Simulation summary

With DFT-r2SCAN, we obtain for Bi₆MoO₁₂ (space group R3̄, #148) a net magnetization of 0.00 μ_B/atom. Calculations on Y₂OsGa₃ (space group Cm, #8) with DFT-r2SCAN yield a net magnetization of 0.00 μ_B/atom. Calculations on Sc₂SnSb (space group Cmcm, #63) with optB86b-vdW yield a net magnetization of 0.00 μ_B/atom. With r2SCAN+rVV10, we obtain for Hg2Cd2TeSe3 (space group C2) a net magnetization of 0.00 μ_B/atom. Calculations on Mg₂GeSiN₄ (space group Pc, #7) with DFT-r2SCAN yield a net magnetization of 0.00 μ_B/atom. Calculations on CaMn₂SnO₆ (space group R3, #146) with r2SCAN+U yield a net magnetization of 0.80 μ_B/atom. With DFT-r2SCAN, we obtain for Y₂O₂S (space group I4/mmm, #139) a net magnetization of 0.00 μ_B/atom. With DFT-r2SCAN, we obtain for CaGeN2 (space group I-42d) a net magnetization of 0.00 μ_B/atom. With DFT-r2SCAN, we obtain for RbBaI3 (space group R-3) a net magnetization of 0.00 μ_B/atom. With DFT-r2SCAN, we obtain for Y₆SbP₄ (space group Cmcm, #63) (remark: the magnetic order is undecided) a net magnetization of 0.06 μ_B/atom. With DFT-r2SCAN, we obtain for LaNi₅P₃ (space group Cmcm, #63) a net magnetization of 0.00 μ_B/atom. With DFT-r2SCAN, we obtain for LaGdO₂ (space group I4₁/amd, #141) a net magnetization of 0.00 μ_B/atom. With DFT-r2SCAN, we obtain for Mn₅SiC (space group Cmcm, #63) a net magnetization of 0.76 μ_B/atom. As measured, Mn5SiC (Cmc21) has a net moment of 0.3 μB/atom (at 3 K, by magnetisation measurements, on a powder). Calculations on ScAsTe (space group Pnma, #62) with DFT-r2SCAN yield a net magnetization of 0.00 μ_B/atom. With DFT-r2SCAN, we obtain for CuIn₃Sb₂Te₂ (space group P4̄m2, #115) a net magnetization of 0.00 μ_B/atom. With DFT-r2SCAN, we obtain for NdNiSn (space group Pnma) (remark: 4f moments left out) a net magnetization of 0.00 μ_B/atom. Measurements on it find a saturation moment per atom of 0.64 μB (single crystal, in a saturating field, along b, 2 K, SQUID magnetometry). Calculations on Tl₄GeS₄ (space group Cc, #9) with DFT-r2SCAN yield a net magnetization of 0.00 μ_B/atom. With r2SCAN+rVV10, we obtain for stannite Cu₂HgGeTe₄ a net magnetization of 0.00 μ_B/atom. Calculations on Sc₂TeO₆ (space group P321, #150) with DFT-r2SCAN yield a net magnetization of 0.00 μ_B/atom. With r2SCAN+rVV10, we obtain for CdMnTe₂ (space group R3m, #160) a net magnetization of 0.00 μ_B/atom. With DFT-r2SCAN, we obtain for delta-TaN a net magnetization of 0.00 μ_B/atom. With DFT-r2SCAN, we obtain for ScGa₃N₄ (space group Cm, #8) a net magnetization of 0.00 μ_B/atom. With r2SCAN+U, we obtain for CaMnF5 (space group C2/c) a net magnetization of 0.00 μ_B/atom. With DFT-r2SCAN, we obtain for YMgCu₄ (space group F4̄3m, #216) a net magnetization of 0.00 μ_B/atom.